Simulation summary

Within r2SCAN, Ta on the Ca site in powellite (CaMoO4) (sublattice concentration 1/4) is found to have a calculated largest spacing between adjacent energy levels near the Fermi level of 2.168 eV and a calculated electronic gap between occupied and empty levels of 0.000 eV. Experimentally, undoped CaMoO4 (tetragonal scheelite, I41/a) has a band gap of 3.79 eV (powder, UV-vis diffuse reflectance).
Ge on the In site (site 2 of 4) in In4AlP2As3 (#1) (sublattice concentration 1/12) was studied in HSE06, where its calculated largest spacing between adjacent energy levels near the Fermi level equals 0.705 eV and its calculated electronic gap between occupied and empty levels equals 0.000 eV.
Within HSE06, MgCdSSe (#8) is found to have a calculated largest spacing between adjacent energy levels near the Fermi level of 2.593 eV and a calculated electronic gap between occupied and empty levels of 2.593 eV.
Pb3Cd3S4Se2 (#8) was studied in r2SCAN, where its calculated largest spacing between adjacent energy levels near the Fermi level equals 1.371 eV and its calculated electronic gap between occupied and empty levels equals 1.371 eV.
Na substituting for Ca in CaNiO3 (R-3c) (1 in 8) was studied in HSE06, where its calculated largest spacing between adjacent energy levels near the Fermi level equals 0.316 eV and its calculated electronic gap between occupied and empty levels equals 0.000 eV.
Zn on the Ga site (site 4 of 4) in ordered GaSe0.25S0.75 (#187) (sublattice concentration 1/24) was studied in rVV10, where its calculated largest spacing between adjacent energy levels near the Fermi level equals 0.724 eV and its calculated electronic gap between occupied and empty levels equals 0.000 eV.
Within PBEsol, Si on the Ga site (site 1 of 3) in a sheet of ordered In0.25Ga0.75Se (doped with 8.33% silicon) is found to have a calculated largest spacing between adjacent energy levels near the Fermi level of 1.569 eV and a calculated electronic gap between occupied and empty levels of 0.000 eV.
A neutral As-on-P antisite defect (site 1 of 4) in ordered AlP0.8As0.2 (#8) (50-atom simulation cell) was studied in PBEsol, where its calculated largest spacing between adjacent energy levels near the Fermi level equals 1.352 eV and its calculated electronic gap between occupied and empty levels equals 1.352 eV.
P (#38) was studied in HSEsol, where its calculated largest spacing between adjacent energy levels near the Fermi level equals 1.437 eV and its calculated electronic gap between occupied and empty levels equals 1.437 eV. Experimentally, P (orthorhombic layered black phosphorus, Cmce) has a band gap of 0.3 eV (electrical measurements).
Within HSE06, Sr2CuO2Cl (#166) is found to have a calculated largest spacing between adjacent energy levels near the Fermi level of 4.125 eV and a calculated electronic gap between occupied and empty levels of 4.125 eV.
Within GW (G0W0 from r2SCAN), In on the Ga site (site 2 of 2) in ordered Sc0.625Ga0.375N (#10) (sublattice concentration 1/6) is found to have a calculated largest spacing between adjacent energy levels near the Fermi level of 2.271 eV and a calculated electronic gap between occupied and empty levels of 2.271 eV.
Within HSE06, Si on the P site in H3Sn2PCO3Cl2 (#2) (sublattice concentration 1/4) is found to have a calculated largest spacing between adjacent energy levels near the Fermi level of 2.720 eV, a calculated electronic gap between occupied and empty levels of 1.367 eV, a total spin moment ms of the cell of 1 μB and a maximum spin magnetic moment on a single atom of 0.165 μB.
Within mBEEF, Cl substituting for I in Li2YO6I (R-3) (1 in 4) is found to have a calculated largest spacing between adjacent energy levels near the Fermi level of 2.150 eV and a calculated electronic gap between occupied and empty levels of 2.150 eV.
N substituting for S (site 2 of 3) in KCeSiS4 (P21/m) (12.5% N) was studied in HSE06 (remark: doubtful), where its calculated largest spacing between adjacent energy levels near the Fermi level equals 2.003 eV. Experimentally, undoped KCeSiS4 (P21/m) has an optical gap of 2.68 eV (powder, diffuse reflectance).
Within HSE06, ordered In0.2Al0.8P (#119) is found to have a calculated largest spacing between adjacent energy levels near the Fermi level of 2.198 eV and a calculated electronic gap between occupied and empty levels of 2.198 eV.
Within PBEsol, Bi4Si3O12 (I-43d) is found to have a calculated largest spacing between adjacent energy levels near the Fermi level of 3.981 eV and a calculated electronic gap between occupied and empty levels of 3.981 eV. As measured, Bi4Si3O12 (I-43d) has an optical gap of 4.35 eV (single crystal, transmission cut-off wavelength).
Within r2SCAN, Br substituting for Te (site 2 of 3) in K2Sb2SeTe3 (P1) (1 in 12) is found to have a calculated largest spacing between adjacent energy levels near the Fermi level of 0.585 eV and a calculated electronic gap between occupied and empty levels of 0.000 eV.
Within DD-RSH-CAM, Ga7N2P2As3 (#1) is found to have a calculated largest spacing between adjacent energy levels near the Fermi level of 1.128 eV and a calculated electronic gap between occupied and empty levels of 1.128 eV.
Ta on the Zn site in rock salt ZnO (sublattice concentration 1/27) was studied in PBEsol, where its calculated largest spacing between adjacent energy levels near the Fermi level equals 0.775 eV and its calculated electronic gap between occupied and empty levels equals 0.000 eV. In the lab, undoped ZnO (hexagonal) shows a band gap of 3.3 eV (4 K, direct).
Within r2SCAN+D3(BJ), O substituting for Cl (site 2 of 3) in MoSCl3 (P-1) (1 in 24) is found to have a calculated largest spacing between adjacent energy levels near the Fermi level of 1.024 eV and a calculated electronic gap between occupied and empty levels of 1.024 eV.
Sc6InN7 (#148) was studied in BLYP, where its calculated largest spacing between adjacent energy levels near the Fermi level equals 0.794 eV and its calculated electronic gap between occupied and empty levels equals 0.794 eV.
Cd substituting for Ga in NiGaAlO4 (Imma) (1 in 4) was studied in HSE06 (remark: not the ground state), where its calculated largest spacing between adjacent energy levels near the Fermi level equals 2.604 eV, its calculated electronic gap between occupied and empty levels equals 0.000 eV, its total spin moment ms of the cell equals 7 μB and its maximum spin magnetic moment on a single atom equals 1.685 μB.
The neutral Fe vacancy in SrFeO2Cl (#12) (30-atom simulation cell) was studied in M08-SO (remark: not the ground state), where its calculated largest spacing between adjacent energy levels near the Fermi level equals 4.248 eV, its calculated electronic gap between occupied and empty levels equals 4.248 eV, its total spin moment ms of the cell equals 22 μB and its maximum spin magnetic moment on a single atom equals 4.319 μB.
The neutral Sb vacancy (5-fold site) in a sheet of BiSb2GaSe6 (20-atom simulation cell) was studied in HSE06 (remark: doubtful), where its calculated largest spacing between adjacent energy levels near the Fermi level equals 0.822 eV.